Simulation summary

GeLiRhTi (F-43m) by DFT (LDA) -> electron effective mass 0.75 mₑ
AgRh7 (Fm-3m) by DFT-HSE06 -> electronic density of states near the Fermi level (within about 0.2 eV) 0.892 states/eV per atom, Voigt–Reuss–Hill shear modulus 125.1 GPa, polycrystalline Young's modulus (Hill) 322.7 GPa, second-order elastic constant C11 372.5 GPa, second-order elastic constant C12 197.9 GPa, second-order elastic constant C44 159.2 GPa
HfNTi (P4/nmm) by DFT-r2SCAN -> volumetric mass density 9.754 g/cm3, nearest-neighbor distance averaged over all atoms 2.135 angstrom, length of lattice vector a 3.209 angstrom, lattice constant c 7.947 angstrom, d_avg (Ti site to first-shell neighbours) 2.094 angstrom
BaO3Zn2 (Cmmm) by PET-OMat-S (machine-learned potential) (remark: without LO-TO splitting) -> ω_max(Γ) 559 1/cm
Co4SnU (F-43m) by PBEsol+SOC -> atomic volume 13.5 A^3/atom
Pd4TiV (C2/m) by MACE-MPA-0 (machine-learned potential) -> softest optical mode frequency at q = 0 (negative if unstable) 90.73 1/cm
YLuAu6 (Pmm2), -0.75% uniaxial strain along [001] by PET-OMat-S (machine-learned potential) -> atomic volume 19.7 A^3/atom
Ba2In2OP2 (I4/mmm) by DFT-r2SCAN -> heat of formation -0.98 eV per atom
AuFeY2 (P4/mmm), under biaxial strain of +0.75% in the (001) plane by DFT-r2SCAN (remark: doubtful) -> atomic volume 22.2 A^3/atom
Ca2Co2CuO5 (Amm2), under biaxial strain of -1% in the (001) plane by PET-OMat-S (machine-learned potential) -> ΔE vs. the undeformed cell 0.981 meV/atom, mean in-plane stress (negative in compression) -1.313 GPa
ordered Ta0.5Nb1.5CN (P3m1) by DFT-PBEsol -> atomic volume 11.0 A^3/atom
Ag2AlBO4 (I-4) by DFT-r2SCAN -> calculated bandgap energy 1.29 eV
InGa4AlN6 (P3), -1.5% uniaxial strain along [0001] by MVS -> median optical excitation energy 8.396 eV
As2CdSi (Amm2) by DFT-r2SCAN -> length of lattice vector a 8.252 angstrom, unit cell dimension b 8.176 angstrom, lattice constant c 11.75 angstrom, volumetric mass density 4.865 g/cm3, nearest-neighbor distance averaged over all atoms 2.425 angstrom; vs lab value: As2CdSi (chalcopyrite, I-42d): density 5.12 g/cm³ (298 K, X-ray)
Cs2Te3 (Cmc2_1), uniaxial [100] strain of -2% by DFT-r2SCAN -> calculated bandgap energy 0.80 eV
C7H3ClN2O2 (P-1), +2.25% biaxial strain in the (001) plane by HSE06+D3 -> calculated bandgap energy 3.87 eV
Mg2O4Ti (Imma), under biaxial strain of -1.6% in the (010) plane by PET-OMAD-S (machine-learned potential) -> ΔE vs. the undeformed cell 4.945 meV/atom, mean in-plane stress (negative in compression) -4.551 GPa
GeMgO3 (P2_1/m), at 2 gigapascals by PET-MAD-S 1.6+D3(BJ) (machine-learned potential) -> atomic volume 11.5 A^3/atom; vs lab value: GeMgO3 (C2/c) at ambient pressure: volume 10.88 Å³/atom (293 K, diffraction)
Fe3In4 (C2/m), at 4 gigapascals by DFT-PBEsol -> electronic density of states near the Fermi level (within about 0.4 eV) 0.833 states/eV per atom, largest local spin magnetic moment μ_spin 1.994 μ_B
Hg5STe5Zn (P3m1) by PET-OMat-S+D3(BJ) (machine-learned potential) -> Voigt–Reuss–Hill shear modulus 12.81 GPa, polycrystalline Young's modulus (Hill) 34.86 GPa, second-order elastic constant C11 58.45 GPa, second-order elastic constant C12 35.35 GPa, second-order elastic constant C13 28.54 GPa, second-order elastic constant C33 75.72 GPa
Al2CoNbRu2 (Pmma) by AM05 -> atomic volume 13.5 A^3/atom
ordered W0.5Mo0.5O3 (P4/mmm) by DFT-PBEsol -> heat of formation -2.07 eV per atom
CuS2Zn (P3m1) by PBEsol+DMFT -> maximum long-time d-shell magnetic moment in the paramagnetic phase 0.009 μ_B, instantaneous d-shell moment (maximum over sites) 0.326 μ_B, ratio of the quasiparticle effective mass to the band mass 1.002
Ti5Ag3 (P4/mmm) by DFT-r2SCAN -> electronic density of states near the Fermi level (within about 0.2 eV) 0.634 states/eV per atom, near-E_F spin polarization 1.64 %, Voigt–Reuss–Hill shear modulus 49.25 GPa, polycrystalline Young's modulus (Hill) 129.7 GPa, second-order elastic constant C11 206.2 GPa, second-order elastic constant C12 38.70 GPa
CoNi (R-3m) by SCAN (remark: doubtful: it includes the strain energy of another functional's geometry) -> relative energy E_rel (reference: P4/nmm structure) 18.61 meV/atom
AuCs5O2S (P4/mmm) by DFT-PBEsol -> heat of formation -1.04 eV per atom
ordered AlSiTe0.5Se0.5 (P2/m) by rev-vdW-DF2 -> heat of formation -0.38 eV per atom
Ca4NaO12Ta3 (Im-3m) by DFT-HSE06 -> atomic volume 12.9 A^3/atom
Al3Nb2Ni (R-3m) by RPA@r2SCAN -> heat of formation -0.52 eV per atom
ordered Ta0.5Nb0.5CrCo (Imm2) by PET-OMat-S (machine-learned potential) -> Voigt–Reuss–Hill shear modulus 85.04 GPa, polycrystalline Young's modulus (Hill) 224.8 GPa, Voigt-Reuss-Hill Poisson ratio ν_VRH 0.322, aggregate compressional wave velocity V_P 5.595 km s⁻¹, transverse elastic wave velocity in the polycrystal 2.867 km s⁻¹, elastic Debye temperature θ_D 403.9 K
ordered SnPbSe0.5Te1.5 (Cmmm), at 3 gigapascals by DFT-HSE06 -> atomic volume 30.2 A^3/atom
Cr3Se2Te2 (C2/m), (010)-layered antiferromagnetic order by HSEsol -> calculated bandgap energy 0.00 eV